Compound & Symmetry & Case & Theory & Result & expt. \\
\hline
cubic lead titanate & - & - & GW (G0W0 from PBEsol) & calculated band gap Eg 3.08 eV & - \\
ordered Mo0.25W0.75S2 & #44 & -0.8% biaxial strain in the (001) plane & PBE+D3(BJ) & hole eff. mass (directional harmonic avg.) 0.639 m0; E(ε) − E(0) 1.299 meV per atom; average in-plane stress (tensile positive) -1.355 GPa & - \\
ordered In0.5Al0.25Ga0.25P & #156 & - & PBEsol & D_calc 4.108 g/cm³; ⟨dNN⟩ 2.409 angstrom; cell parameter a 3.993 angstrom; unit cell dimension c 13.18 angstrom; ⟨dNN⟩ (P site, 4-fold coordination) 2.456 angstrom & - \\
Co2Cu & #123 & - & PBEsol & mean density of states in a window of roughly ±0.2 eV centred on EF 1.455 states/eV per atom; mean magnitude of the group velocity on the Fermi surface 2.331 10⁵ m/s; spin polarization ratio near the Fermi energy -80.04 %; highest spin magnetic moment among all atomic sites 1.765 μ_B & - \\
FMn2N & #166 & on the lattice of Fe2NF & PBE & calculated band gap Eg 0.00 eV & - \\
Cu3LaPt2 & #191 & +1.6% uniaxial strain along [1-100], other dimensions held & r²SCAN & mean density of states in a window of roughly ±0.2 eV centred on EF 0.282 states/eV per atom; E(ε) − E(0) 2.456 meV per atom; uniaxial stress (+ tensile, − compressive) 3.076 GPa & - \\
beta-Si3N4 & P63/m & started as P63 & LDA & GH 121.3 GPa; VRH Young's modulus 312.7 GPa; single-crystal elastic constant C11 418.0 GPa; single-crystal elastic constant C12 195.8 GPa; single-crystal elastic constant C13 111.4 GPa & shear modulus = 126 GPa (β, ceramic, isotropic polycrystal), Young's modulus = 290 GPa (hot-pressed engineering ceramic), C11 = 433 GPa (β, single crystal), C12 = 195 GPa (single crystal, Brillouin scattering), C13 = 120 GPa (β) \\
Zn2PbP2 & P-4m2 & - & vdW-DF-cx & volume per atom 19.4 A^3/atom & - \\